FeGe2 (space group I4/mcm)
functional: DFT-r2SCAN
lattice constant a: 5.920 Å
lattice constant c: 4.908 Å
density: 7.766 g/cm³
mean distance to the nearest neighbour: 2.521 Å
shortest distance from Fe to its first shell of neighbours: 2.454 Å
longest distance from Fe to its first shell of neighbours: 2.554 Å
measured: a = 5.9, c = 4.94 Å (tetragonal), density = 7.7 g/cm³ (tetragonal)

Co7 Ge1 (space group Pmm2, No. 25)
functional: DFT-PBEsol
lattice constant a: 4.025 Å
lattice constant b: 4.970 Å
lattice constant c: 4.291 Å
density: 9.387 g/cm³
mean distance to the nearest neighbour: 2.458 Å

In2CuAu3Sn3 (space group P3m1)
functional: DFT-r2SCAN
lattice constant a: 4.616 Å
lattice constant c: 11.16 Å
density: 10.00 g/cm³
mean distance to the nearest neighbour: 2.762 Å

Np1 Sn3 (space group P4/mmm, No. 123)
functional: DFT-PBEsol
lattice constant a: 4.586 Å
lattice constant c: 4.534 Å
density: 10.33 g/cm³
mean distance to the nearest neighbour: 3.224 Å
shortest distance from Np to its first shell of neighbours: 3.224 Å
longest distance from Np to its first shell of neighbours: 3.243 Å

LaIrPd (space group Imma), +1.5% biaxial strain in the (001) plane
functional: DFT-r2SCAN
lattice constant a: 5.519 Å
lattice constant b: 5.555 Å
lattice constant c: 7.638 Å
density: 12.41 g/cm³
mean distance to the nearest neighbour: 2.873 Å
shortest distance from La to its first shell of neighbours: 3.150 Å

PbSnS2 (space group P4/mmm)
functional: DFT-r2SCAN
lattice constant a: 4.172 Å
lattice constant c: 5.894 Å
density: 6.313 g/cm³
mean distance to the nearest neighbour: 2.947 Å
measured: PbSnS2 (teallite, Pnma): density = 6.36 g/cm³

Cd4HgO5 (space group I4/m)
functional: DFT-PBEsol
lattice constant a: 7.512 Å
lattice constant c: 4.712 Å
density: 9.121 g/cm³
mean distance to the nearest neighbour: 2.330 Å

dolomite CaMgC2O6
functional: DFT-r2SCAN
lattice constant a: 4.810 Å
lattice constant c: 15.94 Å
density: 2.877 g/cm³
mean distance to the nearest neighbour: 1.474 Å
shortest distance from Ca to its first shell of neighbours: 2.379 Å
longest distance from Ca to its first shell of neighbours: 2.379 Å
measured: a = 4.806, c = 16.006 Å (dolomite), density = 2.86 g/cm³ (dolomite, 298 K, specific gravity)

Cr1 Mn6 Ti5 (space group Immm, No. 71), P = 2.5 GPa
functional: DFT-r2SCAN
lattice constant a: 4.136 Å
lattice constant b: 5.847 Å
lattice constant c: 12.36 Å
density: 6.898 g/cm³
mean distance to the nearest neighbour: 2.485 Å
shortest distance from Mn to its first shell of neighbours: 2.455 Å

Ir5 P5 Ta4 (space group I-4, No. 82), P = 2 GPa
functional: DFT-HSE06
lattice constant a: 9.137 Å
lattice constant c: 5.861 Å
density: 12.49 g/cm³
mean distance to the nearest neighbour: 2.474 Å
shortest distance from P to its first shell of neighbours: 2.455 Å
longest distance from P to its first shell of neighbours: 2.980 Å

Se6 Ta1 Ti2 (space group C2/m, No. 12), -2.4% (001) biaxial strain
functional: r²SCAN+D3(BJ)
lattice constant a: 15.79 Å
lattice constant b: 3.434 Å
lattice constant c: 7.671 Å
density: 6.292 g/cm³
mean distance to the nearest neighbour: 2.546 Å
shortest distance from Ti to its first shell of neighbours: 2.528 Å

Ir1 Si1 Ti1 (space group Pnma, No. 62), P = 10 GPa
functional: DFT-r2SCAN
lattice constant a: 6.159 Å
lattice constant b: 3.803 Å
lattice constant c: 7.135 Å
density: 10.66 g/cm³
mean distance to the nearest neighbour: 2.448 Å
shortest distance from Si to its first shell of neighbours: 2.348 Å

gamma-TaNO
functional: DFT-HSE06
lattice constant a: 13.04 Å
lattice constant b: 3.854 Å
lattice constant c: 6.706 Å
density: 8.723 g/cm³
mean distance to the nearest neighbour: 1.942 Å
β of the conventional cell: 107.6 °
measured: a = 12.931, b = 3.874, c = 6.698 Å (powder X-ray diffraction, on the paper's own axes)

Ga3 La1 Mg4 (space group P4/mmm, No. 123)
functional: DFT-r2SCAN
lattice constant a: 4.504 Å
lattice constant c: 8.889 Å
density: 4.100 g/cm³
mean distance to the nearest neighbour: 2.747 Å

α-Li3N, -2.4% (0001) biaxial strain
functional: DFT-PBEsol
lattice constant a: 3.523 Å
lattice constant c: 3.858 Å
density: 1.395 g/cm³
mean distance to the nearest neighbour: 1.981 Å
shortest distance from N to its first shell of neighbours: 1.929 Å
longest distance from N to its first shell of neighbours: 2.034 Å
measured: unstrained Li3N (P6/mmm): a = 3.658, c = 3.873 Å (time-of-flight powder neutron diffraction), density = 1.3 g/cm³

As4 B3 Ga3 Sb2 (space group P3m1, No. 156)
functional: DFT-r2SCAN
lattice constant a: 3.809 Å
lattice constant c: 18.85 Å
density: 5.503 g/cm³
mean distance to the nearest neighbour: 2.252 Å